First-principles data

1. LaBiNi2O6 in R3: DFT-r2SCAN largest site-resolved magnetic moment 1.38 μB, volume magnetization μ_0M 0.00 T, energy change from FM to the most stable non-FM ordering -8 meV per magnetic atom
2. Li6BN3 in Pmmm: DFT-r2SCAN magnetization M 0.0 μB/atom
3. GdZnIn in P63mc: DFT-PBE crystallographic density D_x 7.93 g/cc, decomposition energy (negative if stable) -40 meV per atom, cohesive energy 2.84 eV per atom, DOS at the Fermi level 0.16 per eV per atom
4. MgH2 in Fm-3m, cubic: DFT-r2SCAN volume per atom 9 Å³/atom; vs experimental value: MgH2 (P42/mnm): volume = 10.27 Å³/atom (diffraction)
5. La2MnAlO6 in Pmc21, orthorhombic: r2SCAN+U (remark: the magnetic order is undecided) magnetization M 0.4 μB/atom
6. TaMoS in P4/nmm: DFT-PBE volume per atom 19 Å³/atom
7. VCoAsTe in P3m1, trigonal: DFT-r2SCAN formation energy -0.3 eV per atom
8. Rb3MnO4 in I-42m, tetragonal: DFT-PBE crystallographic density D_x 3.59 g/cc, cohesive energy 3.99 eV per atom